Calculated properties

We ran DFT (PBEsol) on the gallium niobium oxide GaNbO4 (space group C2/m) (+1.5% biaxial strain in the (010) plane) and found that its volume is 13 Å3/atom. As measured, unstrained GaNbO4 (C2) has a volume of 12.59 Å³/atom (diffraction).

We ran HSE06@PBE on SnHfZnMgO6 (space group R3) (-1.2% uniaxial strain along [0001]) and found that its calculated lowest direct bandgap is 5.114 eV.

When the Hf-Co-Al compound HfCo4Al8 (space group I4/mmm) is calculated with SevenNet-0 (machine-learned potential), the volume is 14 Å3/atom.

We ran DFT (PBEsol) on the Nd-Li-Ag compound Nd2Li3Ag (space group R-3m) (+3% uniaxial strain along [0001], other dimensions held) and found that its average nearest-neighbor distance is 2.975 Å, its shortest Ag–X distance (X in the first shell) is 3.016 Å and its d_max from Ag to its first coordination shell is 3.250 Å.

We ran DFT (PBE) on α-ZrSi and found that its near-Fermi-level density of states (DOS, window half-width ≈ 0.2 eV) is 0.263 states/eV per atom.

We ran r2SCAN meta-GGA on the tin silicide Sn2Si3 (space group Cm) (-2% biaxial strain in the (001) plane) and found that its a-axis lattice constant is 13.45 Å, its b lattice parameter is 4.059 Å, its c is 10.26 Å, its density ρ is 4.318 g/cm3, its average nearest-neighbor distance is 2.459 Å and its shortest Si–X distance (X in the first shell) is 2.344 Å.

We ran DFT (PBEsol) on Cd5S4Se (space group Cm) (+2% biaxial strain in the (010) plane) and found that its electron effective mass is 0.09 m0.

We ran SevenNet-0 (machine-learned potential) on zinc-blende InP (space group F-43m) (-4.5% biaxial strain in the (001) plane) and found that its ΔE vs. the undeformed cell is 33.42 meV per atom and its average in-plane stress (tensile positive) is -4.477 GPa.